Calculated properties

Within PET-OMAD-S (machine-learned potential), Ru5Ge2Si3 (P4/mmm) is found to have a formation energy of -0.6 eV/atom.
Within r2SCAN+SOC, CuPtTi4 (P4/mmm, No. 123) is found to have a formation energy of -0.4 eV/atom.
Within PBEsol, Cu2KNaSe2 (P-3m1, No. 164) is found to have a formation energy of -0.6 eV/atom.
Within PBEsol, La2Pb3Pt (Imm2, No. 44) is found to have a formation energy of -0.5 eV/atom.
Within r2SCAN, MgS2SeTeZn3 (Amm2, No. 38) is found to have a formation energy of -0.9 eV/atom.
Within r2SCAN+SOC, CNRuW (I4_1md, No. 109) is found to have a formation energy of 0.3 eV/atom.
Hf2PtTi3 (R-3m, No. 166) was studied in MS-B86bl, where its formation energy equals -0.5 eV/atom.
AuBrI5Na2Y (P1, No. 1) was studied in PET-OMat-S (machine-learned potential), where its formation energy equals -1.2 eV/atom.
Cu2S3Sn (Cmc2_1, No. 36) was studied in MACE-MPA-0 (machine-learned potential), where its formation energy equals -0.3 eV/atom. Experimentally, Cu2S3Sn (phase not stated) has a formation enthalpy of -263.79 kJ/mol (298 K, from measured reaction enthalpy plus reference data).
Within LDA, Au3TaSSe3 (R3m) (remark: doubtful: it includes the strain energy of another functional's geometry) is found to have a formation energy of -0.3 eV/atom.
Within PBEsol+SOC, ScHgZnAl (F-43m) is found to have a formation energy of -0.3 eV/atom.
MgSnN2 (I-42d) was studied in mBEEF (remark: doubtful: it includes the strain energy of another functional's geometry), where its formation energy equals -0.5 eV/atom.
Within r2SCAN+D3(BJ)-ATM, Al2Na2SSe3 (C2, No. 5) (remark: doubtful: it includes the strain energy of another functional's geometry) is found to have a formation energy of -1.3 eV/atom.
Within PBEsol, Rb2SSb2Te3 (P1, No. 1) is found to have a formation energy of -0.5 eV/atom.
Within r2SCAN, In5GaSb6 (P31m) is found to have a formation energy of -0.2 eV/atom.
Within r2SCAN+D3(BJ), GeN2OTi (Cc, No. 9) (remark: doubtful: it includes the strain energy of another functional's geometry) is found to have a formation energy of -1.3 eV/atom.
Al2In4NSb5 (Pm, No. 6) was studied in LDA (remark: doubtful: it includes the strain energy of another functional's geometry), where its formation energy equals 0.0 eV/atom.
Within PBEsol, CuAsS (Pmn21) is found to have a formation energy of -0.1 eV/atom. In experiments on CuAsS (Pnma), the formation enthalpy is -64.3 kJ/mol (at 298 K, by electromotive force measurements).
CdMgP4Pb2 (I-4, No. 82) was studied in SCAN (remark: doubtful: it includes the strain energy of another functional's geometry), where its formation energy equals -0.1 eV/atom.
Within HSE06, GeMgO8P2 (C2/m, No. 12) is found to have a formation energy of -2.3 eV/atom.
Ba3CuN2O (P4/mmm, No. 123) was studied in HSE06, where its formation energy equals -0.9 eV/atom.
CdRh2Sn3 (Fmmm, No. 69) was studied in PBEsol, where its formation energy equals -0.2 eV/atom.
Within WC, CaLa2GeO (P4/mmm) (remark: doubtful: it includes the strain energy of another functional's geometry) is found to have a formation energy of -1.6 eV/atom.
BiNaO8W2 (I-4, No. 82) was studied in PBEsol, where its formation energy equals -2.0 eV/atom.